Simulation summary

Within HSE06, NaLiIn2Te4 [I-4] (+4.5% shear strain between [001] and [100]) is found to have a theoretical E_g of 2.08 eV.

monoclinic HfS3 [P21/m, No. 11] (+1.8% shear deformation between [100] and [010]) was studied in MACE-MPA-0+D3(BJ) (machine-learned potential) (remark: without LO-TO splitting), where its top zone-centre optical mode equals 482 1/cm. Measurements on unstrained HfS3 (monoclinic P2_1/m, P21/m) find a highest zone-centre phonon of 524 cm⁻¹ (single crystal, 300 K, Raman).

orthorhombic Hg2PbSeTe3Zn [Pmm2, No. 25] was studied in M05-2X, where its theoretical smallest direct gap equals 3.138 eV.

Within PET-OMat-S (machine-learned potential), monoclinic Al4As2InSb3 [Cm, No. 8] is found to have an atomic volume of 28.4 Å3/atom.